Simulation summary

Crystal & Space group & Case & Method & Remark & Result & lab value \\
\hline
TlCrF$_6$ & R$\bar{3}$ & +1.5% biaxial strain in the (0001) plane & SevenNet-0 (machine-learned potential) & - & average volume per atom 16.2 Å3/atom & - \\
MoSe2 & P-3m1 & - & HSE06 & - & calculated band gap 0.00 eV & MoSe2 (P63/mmc): band gap = 1.1 eV (indirect) \\
PuZn$_2$ & P6/mmm & - & PBEsol & - & transverse sound velocity v$_t$ of the polycrystalline aggregate 2.073 km s⁻¹; Debye temperature from elastic constants 263.0 K & - \\
LaZrNO$_2$ & I2$_1$2$_1$2$_1$ & - & MACE-MPA-0+D3(BJ) (machine-learned potential) & - & E$_f$ -2.95 eV per atom & - \\
ScInS$_2$ & P6$_3$/mmc & - & r2SCAN+rVV10+SOC & - & average volume per atom 22.1 Å3/atom & - \\
Fe$_8$GaN$_4$ & I4/m & - & HSE06 & - & calculated band gap 0.00 eV & - \\
TaNbHf2Se6Te2 & P3m1 & - & HSE06 & - & calculated band gap 0.00 eV & - \\
VPt$_3$Zn$_2$ & P4/mmm & +0.8% biaxial strain in the (001) plane & r2SCAN & - & a-axis length 2.808 Å; length of lattice vector c 10.86 Å; mass per unit volume 14.87 g cm⁻³; mean nearest-neighbour distance 2.671 Å; minimum first-shell distance around Pt 2.665 Å; largest Pt–ligand distance in the first coordination shell 2.808 Å & - \\
KAuCl4 & C2/c & - & SCAN & doubtful & effective mass of electrons 4.97 m_0 & - \\
CaFeSi$_2$ & Cmcm & - & PBEsol & - & largest Fe–ligand distance in the first coordination shell 2.347 Å & - \\
MnCoGe & I4mm & - & PBEsol & - & net magnetic moment μ 0.96 μB per atom & MnCoGe (Pnma): saturation moment per atom = 1.29 μB (polycrystal, 2 K, magnetometry to 7 T) \\
HfSSe & P2 & - & LDA & - & average volume per atom 27.2 Å3/atom & - \\
LaCo$_2$GeSb & P4/nmm & - & PBEsol+DMFT & - & largest paramagnetic-state d-shell local moment at long times 0.518 μ_B; largest instantaneous d-electron local moment 1.477 μ_B; quasiparticle mass renormalization 1.659 & - \\
C$_4$H$_7$I$_2$NSe$_2$ & Cc & - & r2SCAN & - & frequency of the lowest Γ-point optical mode (negative values denote imaginary frequencies) 26.64 cm⁻¹; average high-frequency dielectric constant 3.904; long-wavelength index of refraction (isotropic average) 1.976 & - \\
ZrFeCoSi & P4$_2$22 & - & r2SCAN & - & density of states within about 0.4 eV of the Fermi energy 0.758 states/eV per atom & - \\
Li$_2$InGaTe$_4$ & I$\bar{4}$2m & - & r2SCAN & - & mass per unit volume 4.700 g cm⁻³; mean nearest-neighbour distance 2.686 Å; a-axis length 6.194 Å; length of lattice vector c 13.05 Å; average of the 4 shortest interatomic distances from the Li site 2.734 Å & - \\
GeSi$_2$C$_2$Sn & I$\bar{4}$m2 & - & PET-MAD-S 1.6 (machine-learned potential) & - & average volume per atom 15.3 Å3/atom & - \\
C$_{10}$H$_8$Br$_2$Cl$_2$N$_2$Pt & P$\bar{1}$ & at 1 GPa & rVV10 & without LO-TO splitting & highest-frequency Γ mode without LO–TO splitting 3140 cm⁻¹ & - \\
Ag$_3$P$_{11}$ & Cm & at 1.5 GPa & r2SCAN & - & effective mass of electrons 0.50 m_0 & - \\
CaLiSeF & P4/nmm & - & PBEsol & without LO-TO splitting & highest-frequency Γ mode without LO–TO splitting 453 cm⁻¹ & - \\
La2Pd2In & P4/mbm & - & HSE06 & doubtful: it includes the strain energy of another functional's geometry & E$_f$ -1.00 eV per atom & - \\
Li$_2$O & P4$_2$/mnm & - & r2SCAN & - & average volume per atom 9.4 Å3/atom & Li2O (Fm-3m): volume = 8.26 Å³/atom (diffraction) \\
Ta$_5$Co & P4/mmm & - & MACE-MPA-0 (machine-learned potential) & without LO-TO splitting & highest-frequency Γ mode without LO–TO splitting 163 cm⁻¹ & - \\
InAl$_3$P$_4$ & Amm2 & on the lattice of GaAl3P4 & MVS & - & harmonic mean of the directional hole effective masses 0.372 m_0 & - \\
CuVO$_3$ & Im$\bar{3}$ & -0.8% biaxial strain in the (111) plane & PBEsol & - & average volume per atom 9.3 Å3/atom & - \\
SnS$_2$ & R$\bar{3}$m & - & rev-vdW-DF2 & - & effective mass of electrons 0.43 m_0 & - \\
Fe$_3$Sn & P6$_3$/mmc & +0.5% uniaxial strain along [1-100] & AM05 & - & density of states within about 0.2 eV of the Fermi energy 0.682 states/eV per atom; spin polarization P close to the Fermi level -9.97 %; max. atomic spin moment m$_s$ 2.217 μ_B & unstrained Fe3Sn (P63/mmc): ordered moment = 2.2 μB (for Fe, saturation magnetisation) \\
Na2CoS2 & Ibam & - & r2SCAN & - & max. atomic spin moment m$_s$ 2.394 μ_B & - \\
scheelite-type YVO$_4$ & - & - & PBEsol & - & harmonic mean of the directional hole effective masses 2.083 m_0 & - \\
MnFe$_2$PdPt$_2$ & P4mm & - & HSEsol & not the ground state & average volume per atom 14.1 Å3/atom & - \\
InAl3N4 & R3m & - & r2SCAN & - & bulk modulus B$_0$ 188 GPa & - \\
CuMnO$_2$ & P$\bar{1}$ & +1% uniaxial strain along [100] & PBEsol & - & average volume per atom 11.2 Å3/atom & unstrained CuMnO2 (C2/m): volume = 11.38 Å³/atom (diffraction) \\